{"compound": "LaI4", "space_group": "#2", "method": "rev-vdW-DF2", "cell volume per atom [Å³ per atom]": 42}
{"compound": "Sc2Cu2In", "space_group": "#127", "method": "r²SCAN+rVV10", "cell volume per atom [Å³ per atom]": 18}
{"compound": "Nd11Cu4In9", "space_group": "Cmmm", "method": "r2SCAN", "cell volume per atom [Å³ per atom]": 26}
{"compound": "SrH4P2O6", "space_group": "#2", "method": "HSE06+D3", "cell volume per atom [Å³ per atom]": 11, "experimental value": "volume = 11.73 Å³/atom (diffraction)"}
{"compound": "ordered ScSe0.25S0.75", "space_group": "#65", "method": "r2SCAN", "cell volume per atom [Å³ per atom]": 18}
{"compound": "Mn3Si", "space_group": "#139", "method": "r2SCAN", "cell volume per atom [Å³ per atom]": 12, "experimental value": "Mn3Si (Fm-3m): volume = 11.67 Å³/atom (diffraction)"}
{"compound": "Gd3GaO6", "space_group": "#36", "method": "r2SCAN", "cell volume per atom [Å³ per atom]": 14, "experimental value": "volume = 13.89 Å³/atom (diffraction)"}
{"compound": "Ba2ZnP2", "space_group": "#72", "method": "r²SCAN+rVV10", "cell volume per atom [Å³ per atom]": 28}
{"compound": "K4Mg3H10", "space_group": "I4/mmm", "method": "r2SCAN", "cell volume per atom [Å³ per atom]": 14}
{"compound": "KIO2F2", "space_group": "Pca21", "method": "r2SCAN", "cell volume per atom [Å³ per atom]": 17, "experimental value": "volume = 17.53 Å³/atom (diffraction)"}
{"compound": "Mn11Pd21", "space_group": "P4/mmm", "method": "r2SCAN", "cell volume per atom [Å³ per atom]": 15}
{"compound": "AgAlTeSe", "space_group": "Cc", "method": "r2SCAN", "cell volume per atom [Å³ per atom]": 28}
{"compound": "NbFeSi", "space_group": "Pnma", "system": "no spin", "method": "r2SCAN", "cell volume per atom [Å³ per atom]": 13}
{"compound": "alpha-FeSO4", "method": "r²SCAN+U", "cell volume per atom [Å³ per atom]": 12, "experimental value": "FeSO4 (Pnma): volume = 11.81 Å³/atom (293 K, diffraction)"}
{"compound": "Y2MoO6", "space_group": "I-42m", "method": "r2SCAN", "cell volume per atom [Å³ per atom]": 14, "experimental value": "Y2MoO6 (C2/c): volume = 12.70 Å³/atom (diffraction)"}
{"compound": "YAu3Ga2", "space_group": "#12", "method": "r2SCAN", "cell volume per atom [Å³ per atom]": 19}
{"compound": "La12Co6Al", "space_group": "#204", "method": "r2SCAN", "cell volume per atom [Å³ per atom]": 28}
{"compound": "ZrZn2Sn", "space_group": "#123", "method": "r2SCAN", "cell volume per atom [Å³ per atom]": 18}
{"compound": "GeSi2As3", "space_group": "#12", "method": "rev-vdW-DF2", "cell volume per atom [Å³ per atom]": 23}
{"compound": "Y2PtSn", "space_group": "#225", "method": "r²SCAN+rVV10", "cell volume per atom [Å³ per atom]": 24}
{"compound": "Mn3Al2B2", "space_group": "#65", "method": "r2SCAN", "cell volume per atom [Å³ per atom]": 11}